Calculated properties

sulvanite-type Cu3TaSe4 [P-43m], -1% uniaxial strain along [111] | GGA-PBE | atomic volume: 23 A^3/atom
Hf3Nb4C3N4 [Cm, no. 8], ε_[010] = +1%, uniaxial | GGA-PBEsol | atomic volume: 11 A^3/atom
baddeleyite-type TiO2, P = 10 GPa | GGA-PBE | atomic volume: 9 A^3/atom; vs experiment: TiO2 (P21/c) at ambient pressure: volume = 8.68 Å³/atom (diffraction)
In3BP4 [P-43m, no. 215] | PET-OMat-S (machine-learned potential) | atomic volume: 22 A^3/atom
Mg2SiO4 [Fd-3m, no. 227] | GGA-PBE | atomic volume: 10 A^3/atom; vs experiment: volume = 9.36 Å³/atom (diffraction)
ZrSnTe4 [P-3m1] | r2SCAN+rVV10 | atomic volume: 32 A^3/atom
ordered In1.5Ga0.5O3 [R3, no. 146] | GGA-PBEsol | atomic volume: 12 A^3/atom
rock-salt TiN [Fm-3m], +3.6% biaxial strain in the (001) plane | MEAM (force field) | atomic volume: 10 A^3/atom; vs experiment: unstrained TiN (Fm-3m): volume = 9.51 Å³/atom (diffraction)
PtNiSi2 [Pmn21], at 3 GPa | GGA-PBEsol | atomic volume: 13 A^3/atom
cubic perovskite SrTaO3 [Pm-3m] | GGA-PBEsol | atomic volume: 13 A^3/atom
CdHgZnS3 [P3m1, no. 156] | PET-MAD-S 1.6 (machine-learned potential) | atomic volume: 24 A^3/atom
GeSc2Se2Te2 [I-4m2, no. 119], ε_[100] = +1.5%, uniaxial | PET-OMAD-S (machine-learned potential) | atomic volume: 26 A^3/atom
TiTaW2 [Cmm2, no. 35] | EAM (force field) | atomic volume: 17 A^3/atom
low quartz (SiO2), ε_[0001] = +1%, uniaxial | MACE-MPA-0 (machine-learned potential) | atomic volume: 13 A^3/atom; vs experiment: unstrained SiO2 (P3221): volume = 12.57 Å³/atom (diffraction)
GaBNAs [P-6m2, no. 187], P = 1 GPa | r2SCAN+D3(BJ) | atomic volume: 17 A^3/atom
LiMg2 [P63/mmc, no. 194], ε_[0001] = -2%, uniaxial | GGA-PBEsol | atomic volume: 21 A^3/atom
Zr2AgIn [P4mm, no. 99] | PET-OMat-S (machine-learned potential) | atomic volume: 22 A^3/atom
Ni2CuAl3 [Pm, no. 6] | MACE-MPA-0 (machine-learned potential) | atomic volume: 13 A^3/atom
HfMn6Ga6 [P6/mmm, no. 191] | PET-OMat-S (machine-learned potential) | atomic volume: 14 A^3/atom
T2-V5B2Si, +2% equibiaxial strain in (001) | GGA-PBEsol | atomic volume: 11 A^3/atom; vs experiment: unstrained V5B2Si (I4/mcm): volume = 11.38 Å³/atom (diffraction)
IrCu2Al6 [I4/mmm], at 3 GPa | LDA | atomic volume: 15 A^3/atom
Ti3V3GaGe [R3, no. 146] | GGA-PBE | atomic volume: 15 A^3/atom
NiAs-type PtBi | r²SCAN | atomic volume: 23 A^3/atom; vs experiment: volume = 22.13 Å³/atom (diffraction)
Rh [Fm-3m], at 5 GPa | MS2 | atomic volume: 13 A^3/atom; vs experiment: Rh (Fm-3m) at ambient pressure: volume = 13.75 Å³/atom (diffraction)